When Y₃MgZn₄ (R3̄m) is calculated with r2SCAN+rVV10, the rigidity modulus is 37 GPa and the Young's modulus of elasticity is 94 GPa. When BiTe (P-3m1) is measured, the volume is 33.89 Å³/atom (diffraction). We ran r2SCAN+rVV10 on tsumoite (bismuth monotelluride) and found that its average volume per atom is 35.1 Å3/atom. We ran DFT-r2SCAN on the (110) surface of La3SiCl3 (I4132) (remark: on (110), C next to La, H to La and Si) and found that its Ea(CH₄* dissociation, r2SCAN) is 1.10 eV, its energy barrier for dissociating gaseous CH₄ on the surface (r²SCAN) is 0.854 eV, its r2SCAN final-state (FS) energy of CH₄ split into neighbouring adsorbates is 0.20 eV and its r2SCAN transition-state energy for CH₄ dissociation is 0.85 eV. When the (110) surface plane of calcium metaniobate (Fm3̄m) is calculated with band alignment in G0W0 (on r2SCAN's bands) (remark: about 1.3 eV less on a face of like energy; a learned potential puts a cut that couldn't be used 0.21 J/m² lower; the crystal distorts in a learned potential), the ionization energy (G0W0) is 8.07 eV and the E_vac − E_CBM (G0W0, most stable face) is 5.07 eV. We ran DFT-r2SCAN on Mg8O7(O2) (R-3m) and found that its calculated lowest direct bandgap is 4.93 eV. In experiments on YCo12B6 (R-3m), the ordered moment is 0.44 μB (for Co, mean over Co sites) and the saturation moment per atom is 0.289 μB (SrNi12B6 type, 77 K). When YCo₁₂B₆ (R3̄m) is calculated with DFT-r2SCAN, the maximum magnetic moment on an individual atom is 1.35 Bohr magnetons, the saturation magnetisation μ_0M_s is 0.60 T, the absolute value of the spin polarization at EF is 29 % and the energy by which FM order is favored over the best competing order is 5 meV per magnetic atom. Experiment gives Ga2Te5 (I4/m) a smallest direct gap of 1.36 eV (film, optical absorption corrected for scattering). When digallium pentatelluride (I4/m) is calculated with DFT-HSE06, the calculated lowest direct bandgap is 1.55 eV. When BaHo₂FeS₅ (I4/mcm) is calculated with DFT-r2SCAN, the enthalpy of formation is -1.97 eV/atom.